* Al4Sc3YN8 (#8), point defect V(N)[0] (site 6 of 8), 48-atom cell, chemical potentials of the pure elements: SevenNet-l3i5 (machine-learned potential) formation energy 3.9 eV
* Cr2AlC (R-3m), (11-20) surface, 4.2 Å film: LDA work function φ 4.1 eV
* Nb5MnGe2 (#115): PBEsol density of states N(E) averaged over approximately EF ± 0.4 eV 0.808 states/eV per atom, Hill-averaged shear modulus GH 94.99 GPa, polycrystalline Young's modulus (Hill) 245.7 GPa, highest phonon frequency at q = 0 for the cell used in the calculation 282.8 1/cm, mixing energy relative to Mn3Ge and Nb3Ge in the Pm-3n structure -16.35 meV atom⁻¹, Poisson's ratio νH in the Hill approximation 0.293
* hexagonal Cu3P, point defect Sn(P), 1/6 substitution: WC (remark: doubtful: it includes the strain energy of another functional's geometry) energy of substitution 0.9 eV
* NiCoRu2(11-20) surface (#166), t_film = 7.8 Å: HSE06 (remark: doubtful) work function φ 4.2 eV
* V5S8 (#12), point defect Ni(V) (site 1 of 3), 1/10 substitution: PBEsol energy of substitution 1.7 eV
* chalcopyrite ZnSiAs2 (#122), point defect In(Zn), 1/8 substitution: HSE06 calculated widest DOS gap near the Fermi level EF 1.714 eV, calculated ε(lowest unoccupied) − ε(highest occupied) 0.000 eV; vs measured: undoped ZnSiAs2 (I-42d): band gap = 1.7 eV
* Cd2OS(110) surface (#122), t_film = 3.9 Å: HSE06 E_surf 0.4 J/m^2
* Ga6Ti10C (#162): r2SCAN+SOC E_form -0.6 eV atom⁻¹
* MnCrVGe (#216): MACE-MPA-0 (machine-learned potential) bulk modulus B 173 GPa
* Sn2SrGe2(11-20) surface (#164), t_film = 9.6 Å: r²SCAN density of states N(E) averaged over approximately EF ± 0.2 eV 0.533 states/eV per atom
* AgPtF6 (#148), point defect Ag(Pt)[0], calculated in a cell of 32 atoms: optB88-vdW density of states N(E) averaged over approximately EF ± 0.4 eV 0.530 states/eV per atom
* IrFe3(100) surface (#59), t_film = 8.0 Å: PBEsol (remark: doubtful) density of states N(E) averaged over approximately EF ± 0.2 eV 1.141 states/eV per atom, degree of spin polarisation around EF -19.21 %, maximum local spin moment 2.281 μB
* Si2GeSn (Fmm2), (010) surface, 19.4 Å film, hydrogen-capped: r²SCAN z_max − z_min of the non-H nuclei in the slab 18.09 Å, closest contact distance among atoms other than hydrogen 2.390 Å
* 2H-WS2 (#194), point defect Rh(W), 1/8 substitution: rVV10 (remark: doubtful) energy of substitution 3.6 eV
* Co2VNb(110) surface (#123), t_film = 5.9 Å: PBEsol work function φ 4.3 eV
* Ir3Zn (I4/mmm): PBEsol frequency of the lowest Γ-point optical mode (negative values denote imaginary frequencies) 138.8 1/cm
* SrMoF6 (Fm-3m): PBEsol+DMFT largest lasting magnetic moment of any d shell in the paramagnetic regime 1.850 μB, largest equal-time local magnetic moment of any d shell 2.076 μB
* Al5Ru8Ti3 (#107), point defect V(Ru)[0] (site 1 of 4), calculated in a cell of 32 atoms: r²SCAN density of states N(E) averaged over approximately EF ± 0.4 eV 0.594 states/eV per atom
* Li6AsSb(11-20) surface (#187), t_film = 4.5 Å: BLYP conduction band minimum below the vacuum level 1.7 eV
* Rh3Cr(111) surface (#221), t_film = 4.3 Å: PBEsol (remark: doubtful) total magnetic moment per atom 0.4 μB per atom
* Cu2NiCo(11-20) surface (#160), t_film = 5.0 Å: PBEsol E_surf 2.4 J/m^2
* Al2Au4Mn (#139): PBEsol+DMFT largest lasting magnetic moment of any d shell in the paramagnetic regime 3.478 μB, largest equal-time local magnetic moment of any d shell 3.628 μB
* SrMg2P2 (P-3m1), (11-20) surface, 10.7 Å film: HSE06 conduction band minimum below the vacuum level 2.6 eV